Computed values

Ca3Mn2FeGe3 in Cmme was studied in r2SCAN, where its V/N equals 21 Å³ per atom.
cesium uranate in I4/mmm was studied in r2SCAN, where its ρ equals 6.50 g/cm^3, its signed distance to the hull of all other phases (positive above) equals -107 meV/atom and its cohesive energy equals 5.44 eV/atom. Experimentally, Cs2UO4 (I4/mmm) has a density of 6.57 g/cm³ (ceramic, 298 K, theoretical density from X-ray lattice parameters, hot-pressed sample, powder XRD).
Within r2SCAN, from the elastic constants, CuAl2PN4 in I-42m is found to have a longitudinal elastic wave velocity of the polycrystalline aggregate of 9.42 km s⁻¹, a transverse elastic wave velocity v_t of the polycrystalline material of 5.29 km s⁻¹ and a Debye temperature θ_D calculated from elastic constants of 806 K.
Within r2SCAN, mercury tungstate in I41/amd is found to have a V/N of 15 Å³ per atom. In the lab, HgWO4 (C2/c) shows a volume of 13.47 Å³/atom (295 K, diffraction).
Na2Rh2F13 in P1 was studied in r2SCAN, where its V/N equals 15 Å³ per atom.
Within r2SCAN+U, Ni2MnO4 in C2/m is found to have a calculated band gap of 0.8 eV.
Within DD-RSH-CAM with spin-orbit coupling, Pb2ZnF6 in Fmm2 is found to have a calculated minimum direct energy gap less the fundamental gap with the dielectric-dependent range-separated hybrid DD-RSH-CAM of 0.08 eV.
Within r2SCAN, actinium bromide in P63/m is found to have an E_form of -2.4 eV/atom.
Within r2SCAN, Ba4SnS5 in R-3m is found to have a ρ of 4.37 g/cm^3, a signed distance to the hull of all other phases (positive above) of 68 meV/atom and a cohesive energy of 4.61 eV/atom.
RbBiAl2O6 in C2/m was studied in r2SCAN+rVV10, where its V/N equals 16 Å³ per atom.
Within r2SCAN, CaZnSn in P-6m2 is found to have a total magnetic moment per atom of 0.0 μB/atom.
Within PBE, chalcopyrite lithium indium telluride is found to have a V/N of 34 Å³ per atom.
Within HSE06, thallium(I) fluoride in P63/m is found to have a calculated smallest valence-to-conduction band separation at the same k-point of 3.95 eV.
Ca2Mn3Sb2O12 in P312 was studied in r2SCAN, where its max. atomic moment equals 4.01 Bohr magnetons, its magnetic polarization J equals 0.00 T and its E(lowest non-FM order) − E(FM) equals -50.9 meV per magnetic atom.
Within r2SCAN+rVV10, Be3O2F2 in Cmc21 is found to have a signed distance to the hull of all other phases (positive above) of 32 meV/atom.
Within r2SCAN, CaNi2Be2 in I4/mmm is found to have a total magnetic moment per atom of 0.0 μB/atom.
Within r2SCAN, Fe3IrSb8 in P2/m is found to have a ρ of 8.48 g/cm^3, a signed distance to the hull of all other phases (positive above) of 100 meV/atom, a cohesive energy of 3.49 eV/atom and a D(E_F) of 0.27 per eV per atom.
CrCO3 in C2/c (double counting: following, kelvin: 600) was studied in PBEsol+DMFT at 600 K, where its smaller of the magnetic-ion shares of the valence and conduction band edge states in DMFT, taken as 0 when no gap exists or a wide band sets it equals 68 % and its average long-lived magnetic moment of the Cr atoms from DMFT equals 3.9 Bohr magnetons.
Within r2SCAN, Na5InSe4 in C2/c is found to have a ρ of 3.21 g/cm^3 and a cohesive energy of 2.95 eV/atom.
Ta2MnCo5B2 in P4/mbm was studied in PBE, where its max. atomic moment equals 3.02 Bohr magnetons, its magnetic polarization J equals 0.49 T, its absolute value of the spin polarization at E_F equals 1 % and its E(lowest non-FM order) − E(FM) equals 30 meV per magnetic atom.
LiNiMn2F7 in P-1 was studied in HSE06, where its calculated smallest valence-to-conduction band separation at the same k-point equals 4.74 eV and its ρ equals 3.87 g/cm^3.
FeIn3O5(OH)2 in R3m was studied in r2SCAN+rVV10, where its total magnetic moment per atom equals 0.0 μB/atom.
Within r2SCAN+rVV10, UO2Cl in Cmcm is found to have a total magnetic moment per atom of 0.0 μB/atom.
Within r2SCAN, Pb2BiSbO6 in R-3 is found to have a ρ of 9.22 g/cm^3, a signed distance to the hull of all other phases (positive above) of 56 meV/atom and a cohesive energy of 4.11 eV/atom.
Within PBE, KY2CuSe4 in Cmcm is found to have a total magnetic moment per atom of 0.0 μB/atom.
LiLa2FeO6 in R-3 was studied in PBE, where its V/N equals 12 Å³ per atom.
Within r2SCAN, high-temperature tetragonal La2NiO4 is found to have a max. atomic moment of 1.50 Bohr magnetons, a magnetic polarization J of 0.00 T and an E(lowest non-FM order) − E(FM) of -208 meV per magnetic atom. Measurements on La2NiO4 (P42/ncm) find an ordered moment of 1.7 μB (for Ni, roughly).
molybdenum diboride in P63/mmc was studied in r2SCAN, where its ρ equals 7.13 g/cm^3, its signed distance to the hull of all other phases (positive above) equals -48 meV/atom, its cohesive energy equals 6.45 eV/atom and its D(E_F) equals 0.24 per eV per atom. Measurements on MoB2 (hexagonal, P6/mmm) find a density of 8 g/cm³. Measurements on MoB2 (phase not stated) find a cohesive energy of 446.1 kcal/mol (derived from formation enthalpy at 298 K).
NaSiBO4 in Pca21 was studied in r2SCAN, where its high-frequency dielectric constant ε_∞ (r2SCAN) equals 2.47.
SrAuBi in P63/mmc was studied in r2SCAN, where its V/N equals 30 Å³ per atom. Experimentally, it has a volume of 28.80 Å³/atom (diffraction).
Fe3Ni4As4 in P-43m was studied in r2SCAN, where its max. atomic moment equals 3.21 Bohr magnetons, its magnetic polarization J equals 0.84 T, its absolute value of the spin polarization at E_F equals 99 % and its E(lowest non-FM order) − E(FM) equals 36 meV per magnetic atom.
Na2TiSb2O8 in C2/m was studied in r2SCAN+rVV10, where its ρ equals 4.59 g/cm^3, its signed distance to the hull of all other phases (positive above) equals 118 meV/atom and its cohesive energy equals 4.81 eV/atom.